Calculated properties

tetragonal CaGe3 (I4/mmm), (101) surface, film 12.6 angstroms in thickness | vdW-DF3-opt1 (remark: doubtful: it includes the strain energy of another functional's geometry) | surface energy γ: 0.79 J m-2
monoclinic Ge6TeSe5 (Cm), (010) surface, film 11.9 angstroms in thickness | DFT (r2SCAN) | average nearest-neighbor distance: 2.528 Å | slab thickness d between the centres of the outermost atoms: 9.843 Å | smallest interatomic separation: 2.432 Å
orthorhombic Zr2BN (Cmcm), (001) surface, film 9.5 angstroms in thickness | BEEF-vdW | E_vac − E_F: 3.46 eV
monoclinic Ag2CuIn4 (C2/m), (001) surface, film 10.8 angstroms in thickness | r²SCAN+rVV10+SOC (remark: doubtful) | density of electronic states g(E) within roughly 0.2 eV on either side of the Fermi level: 0.406 states/eV per atom
trigonal Ge2Bi2Te5 | r²SCAN+rVV10 | cell length a: 4.301 Å | unit-cell edge length c: 17.47 Å; vs expt.: a = 4.286, c = 17.35 Å (trigonal)
monoclinic MgLa2IrO6 (P21/c), (010) surface, film 5.6 angstroms in thickness | HISS | net magnetic moment μ: 0.10 μB per atom
trigonal ordered GaP0.5Sb0.5 (P3m1), (11-20) surface, film 4.1 angstroms in thickness | hybrid DFT (HSE06) (remark: doubtful: it includes the strain energy of another functional's geometry) | surface energy γ: 0.38 J m-2
Cd5S4Te (I-4m2), (100) surface, 8.5 Å film | r²SCAN+rVV10 | E_vac − E_CBM: 4.14 eV
auricupride (AuCu3), (311) surface, film 6.7 angstroms in thickness | PET-OMAD-S (machine-learned potential) | surface energy γ: 1.69 J m-2
trigonal InSnBi (P3m1), Sn_{Bi}^×, 27-atom host supercell | hybrid DFT (HSE06) | density of electronic states g(E) within roughly 0.4 eV on either side of the Fermi level: 0.478 states/eV per atom
orthorhombic V9Cu (Cmmm), (010) surface, film 7.9 angstroms in thickness | hybrid DFT (HSE06) (remark: doubtful: it includes the strain energy of another functional's geometry) | surface energy γ: 2.47 J m-2
tetragonal Fe5Co3Pd2 (P4/mmm), (101) surface, film 5.4 angstroms in thickness | DFT (PBEsol) | E_vac − E_F: 4.40 eV
tetragonal NbFeNiGa (I-4m2), Pt_{Fe}, 1 out of 8 | DFT (PBEsol) | ΔE_sub: -0.53 eV
tetragonal PdNiSn4 (P4/mmm), (101) surface, film 14.6 angstroms in thickness | hybrid DFT (HSE06) (remark: doubtful: it includes the strain energy of another functional's geometry) | surface energy γ: 0.61 J m-2
tetragonal IrRhCo2 (I-4m2), V_{Ir}^×, 36-atom simulation cell, with respect to the elemental phases | PET-OMat-S (machine-learned potential) | E_f: 2.00 eV
monoclinic Sr2AuCu (P21/m), (100) surface, film 11.5 angstroms in thickness | DFT (LDA) | E_vac − E_F: 3.13 eV
monoclinic In6PSb5 (C2) | SevenNet-0+D3(BJ) (machine-learned potential) | arithmetic mean of the Voigt and Reuss shear moduli: 11.16 GPa | Young's modulus (Voigt–Reuss–Hill average): 30.84 GPa | isotropic Poisson ratio (VRH): 0.381 | Vickers hardness predicted by an empirical model: 1.686 GPa | polycrystalline longitudinal elastic wave velocity v_l: 3.248 km/s | transverse elastic wave velocity in the polycrystal: 1.423 km/s
SrIn2I4 (C2/m) | DFT (PBEsol) | atomic volume: 41.1 Å3/atom
tetragonal Zr2AuAg (I4/mmm), (100) surface, film 8.5 angstroms in thickness | hybrid DFT (HSE06) (remark: doubtful: it includes the strain energy of another functional's geometry) | surface energy γ: 1.49 J m-2
tetragonal Mg2NiAg (P4/mmm), Ag_{Ni}^×, 32-atom host supercell | HISS | density of electronic states g(E) within roughly 0.4 eV on either side of the Fermi level: 0.300 states/eV per atom
KFeAs (P4/nmm), Cu substituting for Fe, 1 in 8 | SevenNet-0 (machine-learned potential) | ΔE_sub: -0.66 eV
cubic Sc4Hf3ZrIr4Co4 (P-43m) | PET-OMat-S (machine-learned potential) | transverse elastic wave velocity in the polycrystal: 2.441 km/s | θ_D from elastic constants: 318.2 K
cubic Zr6AuSn (Pm-3), Sb_{Sn}, 1 out of 4 | DFT (PBEsol) | density of electronic states g(E) within roughly 0.4 eV on either side of the Fermi level: 0.843 states/eV per atom
trigonal GaAl3B2As6 (P3m1), Se_{As} (site 3 of 6), 1 out of 24 | hybrid DFT (HSE06) (remark: doubtful) | ΔE_sub: 0.49 eV
TlInAl2Po4 (I422) | rMS-RPBEl | E_form: -0.19 eV/atom
orthorhombic Hf2ZrNbN4 (Pmm2), Nb_{Hf}^× (site 2 of 2), 32-atom simulation cell, with respect to the elemental phases | hybrid DFT (HSE06) (remark: doubtful: it includes the strain energy of another functional's geometry) | E_f: 1.32 eV
trigonal Mo3RuCo2Si3 (P3m1), Ga_{Si} (next to 3 Co, 3 Mo, 1 Ru and 3 Si), 1 out of 12 | DFT (r2SCAN) | density of electronic states g(E) within roughly 0.4 eV on either side of the Fermi level: 0.538 states/eV per atom
orthorhombic SrCuO2, Pt_{Cu}, 1 out of 8 | r²SCAN+SOC | density of electronic states g(E) within roughly 0.4 eV on either side of the Fermi level: 0.194 states/eV per atom
cubic NbCoNiAl (F-43m), V_{Nb}^×, 32-atom host supercell | DFT (r2SCAN) | density of electronic states g(E) within roughly 0.4 eV on either side of the Fermi level: 0.518 states/eV per atom | spin polarization ratio near the Fermi energy: -10.98 % | net spin magnetisation per cell: 13.21 μB | highest spin moment of any atom: 1.374 μB
tetragonal ordered Fe2Ga0.5Al2.5 (P4/mmm) | DFT (r2SCAN) | net magnetic moment μ: 0.27 μB per atom
triclinic Cd5HgTe6 (P1), V_{Te}^× (site 1 of 6), 24-atom host supercell | DFT (PBEsol) | theoretical widest gap in the density of states around E_F: 0.731 eV | theoretical occupied-unoccupied gap: 0.731 eV
tetragonal GaAl2N3 (P4/nmm) | GW (G0W0@r²SCAN) | theoretical widest gap in the density of states around E_F: 3.968 eV | theoretical occupied-unoccupied gap: 3.968 eV; vs expt.: GaAl2N3 (alloy, P63mc): band gap = 4.87 eV (film, optical transmittance and reflectance)